Relaxed structures from a DFT study of Cd on Al's site in AlSb (F-43m)

They can include metastable forms and reference structures, such as a clean host or a free molecule. Learned potentials proposed many of the starting structures, and made any amorphous part.

A periodic cell (Al26CdSb27, charge -1), relaxed in r2SCAN+rVV10 with forces of up to 0.14 eV/Å left:
54
Lattice="9.2372 0 -9.2372 0 9.2372 -9.2372 9.2372 9.2372 0" pbc="T T T"
Al 12.317 12.317 -18.45
Al 15.401 15.397 -18.446
Sb 10.824 10.822 -16.888
Sb 13.857 13.854 -16.94
Sb 16.905 16.907 -16.903
Al 12.314 9.257 -15.396
Al 9.257 12.314 -15.396
Al 15.39 12.315 -15.388
Al 12.316 15.385 -15.395
Al 18.447 15.399 -15.396
Al 15.393 18.443 -15.394
Sb 10.773 7.7 -13.865
Sb 7.689 10.778 -13.867
Sb 13.857 10.765 -13.854
Sb 10.771 13.852 -13.859
Sb 16.94 13.855 -13.853
Sb 13.855 16.93 -13.856
Al 12.311 6.165 -12.31
Al 9.235 9.24 -12.324
Al 15.399 9.252 -12.313
Al 6.162 12.317 -12.311
Al 12.321 12.313 -12.322
Al 18.451 12.312 -12.317
Al 9.27 15.395 -12.311
Al 15.395 15.388 -12.315
Al 12.32 18.444 -12.316
Sb 10.775 4.61 -10.778
Sb 7.697 7.701 -10.775
Sb 13.867 7.697 -10.772
Sb 4.608 10.78 -10.78
Sb 10.775 10.778 -10.775
Sb 16.891 10.816 -10.82
Sb 7.7 13.871 -10.776
Sb 13.854 13.855 -10.773
Sb 10.809 16.906 -10.807
Al 15.392 12.313 -9.264
Al 12.314 15.398 -9.262
Cd 9.242 0.027 -9.233
Al 9.236 6.15 -9.237
Al 6.151 9.24 -9.236
Al 12.325 9.238 -9.235
Al 9.239 12.326 -9.234
Sb 7.693 4.608 -7.7
Sb 4.608 7.699 -7.699
Sb 10.776 7.699 -7.698
Sb 7.7 10.779 -7.696
Sb 13.866 10.78 -7.692
Sb 10.778 13.873 -7.694
Al 6.164 6.164 -6.162
Al 12.313 12.317 -6.159
Al 9.24 9.237 -6.148
Sb 4.619 4.626 -4.617
Sb 7.704 7.695 -4.605
Sb 10.783 10.778 -4.606

A periodic cell (Al63CdSb64, charge -1), relaxed in r2SCAN+rVV10:
128
Lattice="-12.3163 0 12.3163 0 12.3163 12.3163 -12.3163 12.3163 0" pbc="T T T"
Al -6.152 3.077 3.075
Al -9.243 6.169 3.074
Sb -4.621 4.628 4.619
Sb -7.7 7.709 4.616
Sb -10.784 10.781 4.605
Sb -13.862 13.857 4.605
Al -12.323 12.317 6.144
Al -6.158 0.001 6.159
Al -9.24 3.077 6.166
Al -3.077 3.078 6.151
Al -12.318 6.158 6.158
Al -6.158 6.171 6.159
Al -9.247 9.249 6.152
Al -6.157 12.317 6.158
Al -9.238 15.39 6.153
Al -12.315 18.473 6.159
Sb -7.696 4.628 7.698
Sb -10.774 7.7 7.695
Sb -4.613 7.707 7.702
Sb -13.861 10.781 7.693
Sb -7.697 10.774 7.697
Sb -16.937 13.864 7.697
Sb -10.783 13.852 7.692
Sb -13.862 16.939 7.697
Al -6.164 3.079 9.242
Al -9.245 6.155 9.243
Al -12.323 9.235 9.232
Al -6.152 9.246 9.246
Al -15.398 12.32 9.237
Al -9.236 12.319 9.235
Al -12.314 15.401 9.235
Al -6.153 15.391 9.236
Al -15.387 18.484 9.245
Sb -10.777 4.606 10.776
Sb -13.854 7.691 10.778
Sb -7.696 7.697 10.773
Sb -16.94 10.779 10.774
Sb -10.775 10.772 10.773
Sb -4.605 10.777 10.783
Sb -20.027 13.858 10.772
Sb -13.854 13.863 10.779
Sb -7.692 13.852 10.782
Sb -16.932 16.94 10.774
Sb -10.776 16.942 10.778
Sb -13.852 20.029 10.78
Cd -12.316 0.014 12.316
Al -12.317 6.142 12.316
Al -15.399 9.234 12.311
Al -9.234 9.233 12.319
Al -18.489 12.317 12.311
Al -12.313 12.315 12.317
Al -6.144 12.316 12.321
Al -21.546 15.402 12.34
Al -15.396 15.4 12.321
Al -9.234 15.399 12.315
Al -18.473 18.475 12.317
Al -12.315 18.487 12.317
Al -6.16 18.475 12.314
Al -15.399 21.547 12.345
Sb -20.028 10.78 13.849
Sb -13.858 4.606 13.855
Sb -16.938 7.7 13.858
Sb -10.778 7.69 13.852
Sb -13.854 10.77 13.856
Sb -7.692 10.776 13.856
Sb -23.038 13.914 13.912
Sb -16.939 13.851 13.851
Sb -10.771 13.858 13.86
Sb -4.606 13.856 13.86
Sb -20 16.945 13.853
Sb -13.851 16.942 13.858
Sb -7.697 16.94 13.861
Sb -16.947 20.001 13.856
Sb -10.778 20.029 13.854
Sb -13.906 23.045 13.906
Al -15.391 6.154 15.387
Al -18.481 9.249 15.386
Al -12.311 9.231 15.399
Al -21.55 12.338 15.399
Al -15.395 12.316 15.396
Al -9.232 12.312 15.4
Al -24.611 15.401 15.403
Al -18.478 15.391 15.396
Al -12.315 15.398 15.401
Al -21.554 18.466 15.395
Al -15.399 18.474 15.401
Al -18.474 21.546 15.399
Al -12.345 21.548 15.399
Al -15.404 24.602 15.403
Sb -13.86 7.695 16.935
Sb -16.933 10.773 16.936
Sb -10.775 10.775 16.941
Sb -20.003 13.849 16.945
Sb -13.85 13.851 16.94
Sb -7.696 13.863 16.937
Sb -23.096 16.945 16.947
Sb -16.931 16.924 16.934
Sb -10.77 16.94 16.938
Sb -20.015 20.005 16.933
Sb -13.855 20.002 16.948
Sb -16.95 23.093 16.949
Al -15.385 9.245 18.48
Al -12.31 12.315 18.488
Al -15.394 15.39 18.479
Al -18.474 18.463 18.473
Al -21.548 21.545 18.475
Al -15.401 21.547 18.473
Sb -13.848 10.776 20.027
Sb -16.944 13.848 20.005
Sb -10.772 13.855 20.027
Sb -20.016 16.924 20.014
Sb -13.852 16.945 20.002
Sb -23.094 20 20.001
Sb -16.934 20.005 20.014
Sb -19.999 23.092 19.999
Al -15.398 12.334 21.549
Al -12.34 15.399 21.546
Al -21.548 18.474 21.548
Al -24.602 21.547 21.55
Al -18.474 21.546 21.548
Al -21.544 24.603 21.545
Al -15.396 18.466 21.553
Sb -13.912 13.911 23.036
Sb -23.042 23.046 23.043
Sb -16.948 16.945 23.096
Sb -20.001 20.002 23.093
Al -15.404 15.399 24.608
Al -21.549 21.548 24.604

A periodic cell (Al26CdSb27, charge -1), relaxed in HSE06:
54
Lattice="9.2372 0 -9.2372 0 9.2372 -9.2372 9.2372 9.2372 0" pbc="T T T"
Al 12.321 12.319 -18.451
Al 15.398 15.394 -18.448
Sb 10.834 10.836 -16.876
Sb 13.858 13.855 -16.938
Sb 16.887 16.891 -16.885
Al 12.317 9.257 -15.394
Al 9.257 12.318 -15.391
Al 15.389 12.316 -15.387
Al 12.318 15.383 -15.393
Al 18.449 15.395 -15.394
Al 15.389 18.448 -15.39
Sb 10.774 7.699 -13.863
Sb 7.692 10.779 -13.863
Sb 13.857 10.767 -13.855
Sb 10.772 13.854 -13.856
Sb 16.938 13.856 -13.855
Sb 13.855 16.93 -13.856
Al 12.312 6.165 -12.31
Al 9.235 9.239 -12.322
Al 15.396 9.254 -12.315
Al 6.162 12.317 -12.311
Al 12.322 12.315 -12.324
Al 18.452 12.317 -12.32
Al 9.264 15.394 -12.314
Al 15.393 15.385 -12.317
Al 12.323 18.448 -12.32
Sb 10.778 4.612 -10.778
Sb 7.695 7.698 -10.777
Sb 13.865 7.698 -10.773
Sb 4.611 10.78 -10.78
Sb 10.777 10.78 -10.777
Sb 16.879 10.833 -10.832
Sb 7.699 13.867 -10.775
Sb 13.854 13.855 -10.774
Sb 10.827 16.89 -10.825
Al 15.39 12.318 -9.26
Al 12.317 15.394 -9.261
Cd 9.241 0.022 -9.234
Al 9.236 6.149 -9.237
Al 6.151 9.239 -9.236
Al 12.323 9.237 -9.235
Al 9.238 12.324 -9.234
Sb 7.695 4.612 -7.697
Sb 4.611 7.699 -7.698
Sb 10.777 7.696 -7.696
Sb 7.698 10.779 -7.694
Sb 13.863 10.78 -7.693
Sb 10.778 13.868 -7.695
Al 6.163 6.163 -6.161
Al 12.314 12.316 -6.159
Al 9.24 9.237 -6.149
Sb 4.619 4.625 -4.616
Sb 7.702 7.697 -4.609
Sb 10.782 10.78 -4.609

A periodic cell (Al26CdSb27, net moment 1 μB), relaxed in HSE06 with forces of up to 0.10 eV/Å left:
54
Lattice="9.2372 0 -9.2372 0 9.2372 -9.2372 9.2372 9.2372 0" pbc="T T T"
Al 12.316 12.325 -18.448
Sb 10.838 10.828 -16.853
Sb 13.86 13.858 -16.937
Sb 16.895 16.865 -16.893
Al 12.326 9.252 -15.383
Al 9.258 12.334 -15.388
Al 15.392 12.32 -15.391
Sb 7.706 10.791 -13.85
Sb 13.858 10.773 -13.856
Sb 10.784 13.861 -13.86
Sb 16.938 13.858 -13.858
Sb 13.863 16.94 -13.864
Sb 10.785 7.701 -13.85
Al 12.307 6.15 -12.306
Al 6.167 6.165 -12.319
Al 9.241 9.239 -12.316
Al 15.387 9.251 -12.324
Al 12.324 12.319 -12.324
Al 18.449 12.325 -12.314
Sb 10.769 4.604 -10.768
Sb 7.701 7.702 -10.775
Sb 13.853 7.7 -10.784
Sb 4.606 10.773 -10.76
Sb 10.782 10.783 -10.78
Sb 16.861 10.822 -10.835
Sb 7.696 13.85 -10.779
Sb 13.861 13.861 -10.784
Sb 10.822 16.833 -10.823
Cd 9.279 0.076 -9.269
Al 15.389 12.333 -9.259
Al 3.098 6.144 -9.235
Al 9.236 6.153 -9.236
Al 6.156 9.235 -9.232
Al 12.318 9.238 -9.24
Al 9.239 12.316 -9.236
Sb 7.697 4.611 -7.698
Sb 4.614 7.7 -7.692
Sb 10.775 7.701 -7.701
Sb 7.697 10.779 -7.694
Sb 13.852 10.791 -7.706
Sb 10.782 13.851 -7.693
Al 6.179 0.035 -6.177
Al 0.007 6.163 -6.155
Al 6.162 6.16 -6.16
Al 12.32 6.163 -6.168
Al 9.235 9.234 -6.154
Al 3.073 3.074 -6.143
Sb 4.617 4.62 -4.616
Sb 7.694 7.699 -4.612
Sb 10.762 10.772 -4.603
Al 3.073 0.007 -3.071
Al 6.145 3.074 -3.071
Al 9.237 6.143 -3.097
Al 6.158 6.163 -0.007

A periodic cell (Al26CdSb27, charge -1), relaxed in DD-RSH-CAM:
54
Lattice="9.2372 0 -9.2372 0 9.2372 -9.2372 9.2372 9.2372 0" pbc="T T T"
Al 12.323 12.321 -18.452
Al 15.396 15.392 -18.449
Sb 10.841 10.843 -16.87
Sb 13.858 13.855 -16.937
Sb 16.881 16.886 -16.879
Al 12.319 9.256 -15.392
Al 9.256 12.32 -15.39
Al 15.389 12.315 -15.388
Al 12.317 15.383 -15.394
Al 18.45 15.392 -15.392
Al 15.387 18.448 -15.388
Sb 10.774 7.699 -13.863
Sb 7.692 10.78 -13.863
Sb 13.857 10.768 -13.855
Sb 10.773 13.854 -13.856
Sb 16.937 13.855 -13.855
Sb 13.855 16.929 -13.856
Al 12.312 6.165 -12.311
Al 9.235 9.239 -12.322
Al 15.394 9.253 -12.317
Al 6.162 12.317 -12.311
Al 12.322 12.315 -12.324
Al 18.453 12.319 -12.322
Al 9.264 15.392 -12.316
Al 15.394 15.385 -12.317
Al 12.325 18.449 -12.322
Sb 10.778 4.612 -10.778
Sb 7.696 7.699 -10.777
Sb 13.865 7.698 -10.773
Sb 4.612 10.781 -10.78
Sb 10.777 10.78 -10.777
Sb 16.873 10.839 -10.838
Sb 7.699 13.867 -10.775
Sb 13.854 13.855 -10.775
Sb 10.833 16.885 -10.831
Al 15.388 12.32 -9.26
Al 12.319 15.392 -9.26
Cd 9.241 0.023 -9.234
Al 9.236 6.149 -9.237
Al 6.151 9.239 -9.236
Al 12.323 9.237 -9.235
Al 9.238 12.324 -9.234
Sb 7.694 4.612 -7.697
Sb 4.612 7.698 -7.698
Sb 10.777 7.697 -7.696
Sb 7.698 10.779 -7.694
Sb 13.862 10.78 -7.693
Sb 10.778 13.868 -7.695
Al 6.163 6.163 -6.16
Al 12.314 12.317 -6.159
Al 9.24 9.237 -6.149
Sb 4.619 4.625 -4.616
Sb 7.702 7.697 -4.609
Sb 10.782 10.78 -4.609

A periodic cell (Al26CdSb27, net moment 1 μB), relaxed in DD-RSH-CAM:
54
Lattice="9.2372 0 -9.2372 0 9.2372 -9.2372 9.2372 9.2372 0" pbc="T T T"
Al 12.316 12.326 -18.448
Sb 13.86 13.858 -16.938
Sb 16.894 16.865 -16.892
Sb 10.843 10.833 -16.85
Al 9.243 6.164 -15.392
Al 12.326 9.251 -15.382
Al 9.257 12.334 -15.388
Al 15.392 12.32 -15.39
Sb 7.705 10.791 -13.85
Sb 13.858 10.772 -13.856
Sb 10.783 13.86 -13.861
Sb 16.939 13.858 -13.858
Sb 13.863 16.942 -13.864
Sb 10.784 7.7 -13.85
Al 12.307 6.149 -12.306
Al 6.166 6.165 -12.32
Al 9.241 9.239 -12.316
Al 15.386 9.251 -12.324
Al 12.324 12.319 -12.324
Al 18.448 12.326 -12.315
Sb 10.769 4.603 -10.768
Sb 7.701 7.702 -10.775
Sb 13.853 7.699 -10.783
Sb 4.606 10.773 -10.76
Sb 10.782 10.783 -10.78
Sb 16.859 10.826 -10.84
Sb 7.696 13.85 -10.779
Sb 13.861 13.861 -10.784
Sb 10.829 16.83 -10.83
Cd 9.276 0.071 -9.265
Al 15.389 12.332 -9.259
Al 3.098 6.144 -9.235
Al 9.236 6.153 -9.236
Al 6.156 9.235 -9.232
Al 12.318 9.238 -9.24
Al 9.239 12.317 -9.236
Sb 7.697 4.61 -7.698
Sb 4.613 7.7 -7.692
Sb 10.776 7.701 -7.7
Sb 7.696 10.78 -7.694
Sb 13.852 10.79 -7.705
Sb 10.782 13.851 -7.693
Al 6.178 0.033 -6.177
Al 6.162 6.16 -6.161
Al 12.32 6.163 -6.167
Al 9.235 9.234 -6.154
Al 3.072 3.074 -6.143
Sb 4.618 4.621 -4.616
Sb 7.695 7.7 -4.612
Sb 10.762 10.772 -4.603
Al 3.075 0.007 -3.072
Al 6.145 3.074 -3.071
Al 9.237 6.143 -3.097
Al 6.158 6.163 -0.005
